revPBE+D3 predicts that As1 I3 (#148) (remark: it relaxed far from the starting structure) has an atomic volume of 35.2 Å³/atom. When As1 I3 (R-3) is measured, the volume is 40.19 Å³/atom (diffraction).
BLYP gives Li3 N1 (#191) an atomic volume of 11.1 Å³/atom. As measured, it has a volume of 11.36 Å³/atom (diffraction).
r²SCAN gives Os (#194) an atomic volume of 14.0 Å³/atom. Experiment gives Os (P63/mmc) a volume of 13.99 Å³/atom (diffraction).
MACE-MPA-0 (a learned potential that was trained on PBE), at its own relaxed structure and not DFT's predicts that Ca1 I2 (#164) has an atomic volume of 45.5 Å³/atom.
AM05 gives Ca1 N2 Zn2 (#164) an atomic volume of 12.1 Å³/atom.
revTPSS gives chalcopyrite AgGaS2 (I-42d) an atomic volume of 21.7 Å³/atom. Experimentally, it has a volume of 21.15 Å³/atom (diffraction).
LDA predicts that monoclinic TlGaSe2 has an atomic volume of 26.2 Å³/atom. In experiments on TlGaSe2 (C2/c), the volume is 28.00 Å³/atom (diffraction).
OFR2 predicts that Ag1 Ge1 Yb1 (#189) has an atomic volume of 20.0 Å³/atom. Experimentally, it has a volume of 19.81 Å³/atom (diffraction).
AM05 gives orthorhombic PdSe2 an atomic volume of 22.5 Å³/atom. Experiment gives it a volume of 21.20 Å³/atom (diffraction).
B3LYP gives haydeeite (Cu3Mg(OH)6Cl2) an atomic volume of 11.4 Å³/atom. In experiments on Cu3Mg(OH)6Cl2 (P-3m1), the volume is 10.88 Å³/atom (293 K, diffraction).
vdW-DF-cx gives Pb (#225) an atomic volume of 30.2 Å³/atom. Measurements on Pb (Fm-3m) find a volume of 30.33 Å³/atom (diffraction).
LAK gives spinel HgIn2S4 an atomic volume of 24.3 Å³/atom. When it is measured, the volume is 22.57 Å³/atom (diffraction).
SCAN predicts that B1 Ti1 (#62) has an atomic volume of 10.5 Å³/atom. Experiment gives it a volume of 10.67 Å³/atom (diffraction).
HSEsol gives GdPt (Pnma) an atomic volume of 22.1 Å³/atom. In experiments on it, the volume is 22.25 Å³/atom (diffraction).
r2SCAN0 predicts that NbRh3 (Pm-3m) has an atomic volume of 14.1 Å³/atom. In experiments on it, the volume is 14.43 Å³/atom (diffraction).
GGA-PBE gives uvarovite (Ca3Cr2Si3O12) an atomic volume of 11.1 Å³/atom. As measured, it has a volume of 10.79 Å³/atom (diffraction).